First-principles data

MACE-MPA-0 (machine-learned potential) predicts that TaInN₂ in P3m1, #156 (remark: doubtful: it relaxed to a cell whose proportions differ from the given one's by over 8%) has a volume of 19.5 Å³/atom.

LAK gives omega-titanium (at a pressure of 3 GPa) a volume of 17.4 Å³/atom. In the lab, Ti (P63/mmc) at ambient pressure shows a volume of 17.66 Å³/atom (diffraction).

PET-OMAD-S (machine-learned potential) predicts that SnSiGe₂ in P4̄m2, #115 has a volume of 24.6 Å³/atom.

GGA-PBEsol predicts that B3N2As in I-4m2 (-3% uniaxial strain along [100]) has a volume of 7.9 Å³/atom.

GGA-PBE gives GaAl₂N₃ in P3m1, #156 ((0001)-plane biaxial strain: -1%) a volume of 10.8 Å³/atom.

GGA-PBE predicts that L12 Pd3Sn in Pm-3m has a volume of 16.5 Å³/atom. Experiment gives it a volume of 15.71 Å³/atom (diffraction).

r2SCAN meta-GGA gives Ti₂Cd in I4/mmm, #139 ((001)-plane biaxial strain: +1.6%) a volume of 18.5 Å³/atom. When unstrained Ti2Cd (I4/mmm) is measured, the volume is 18.36 Å³/atom (diffraction).

GGA-PBEsol predicts that cubic boron arsenide in F4̄3m, #216 (at a pressure of 16 GPa) has a volume of 12.3 Å³/atom. As measured, BAs (F-43m) at ambient pressure has a volume of 13.63 Å³/atom (diffraction).

GGA-PBE gives RuIrCuAg in P4mm, #99 a volume of 14.6 Å³/atom.

r2SCAN meta-GGA predicts that hcp yttrium has a volume of 33.3 Å³/atom. Experimentally, it has a volume of 33.79 Å³/atom (diffraction).

r2SCAN+D4 predicts that rock-salt BaSe in Fm-3m (-1% biaxial strain in the (001) plane) has a volume of 35.7 Å³/atom. In experiments on unstrained BaSe (Fm-3m), the volume is 35.94 Å³/atom (diffraction).

SevenNet-l3i5 (machine-learned potential) predicts that Hf₂MoNbN₄ in I4̄m2, #119 has a volume of 11.3 Å³/atom.

GGA-PBE predicts that La2Se3 in P-3m1 has a volume of 30.5 Å³/atom.

MACE-MPA-0 (machine-learned potential) predicts that InGaN₂ in R3m, #160 (+1.5% uniaxial strain parallel to [0001]) has a volume of 14.0 Å³/atom.

DFT-LDA predicts that GaAl₃Sb₄ in P4̄m2, #115 has a volume of 28.2 Å³/atom.

GGA-PBEsol predicts that AlBAs₂ in P4̄m2, #115 has a volume of 18.0 Å³/atom.

PET-OMat-S (machine-learned potential) predicts that LaAu in Cmcm has a volume of 27.9 Å³/atom.

r2SCAN meta-GGA gives YOs₂Si₂ in I4/mmm, #139 a volume of 16.7 Å³/atom.

PET-OMAD-S (machine-learned potential) predicts that CoRh₂Al₃ in P3̄m1, #164 has a volume of 12.5 Å³/atom.

r2SCAN meta-GGA gives InAl2N3 in P3m1 a volume of 12.1 Å³/atom.

PW91 gives antifluorite Na2S in Fm-3m (+1.5% biaxial strain in the (110) plane) a volume of 24.0 Å³/atom. As measured, unstrained Na2S (Fm-3m) has a volume of 23.39 Å³/atom (diffraction).

optB86b-vdW predicts that rutile germanium oxide has a volume of 9.5 Å³/atom. Experiment gives it a volume of 9.21 Å³/atom (diffraction).

GGA-PBE predicts that vanadium monoselenide in P6₃/mmc, #194 (remark: not the ground state) has a volume of 17.8 Å³/atom. Experimentally, it has a volume of 16.59 Å³/atom (diffraction).

GGA-PBE predicts that B2 nickel monoaluminide in Pm3̄m, #221 has a volume of 12.1 Å³/atom. In experiments on NiAl (Pm-3m), the volume is 11.96 Å³/atom (diffraction).